Benchmark for garnet-type Mn3Fe2Ge3O12

Volume. Calculations give 11.08 Å³/atom with r²SCAN+U. In the lab it is 11.04 Å³/atom (diffraction).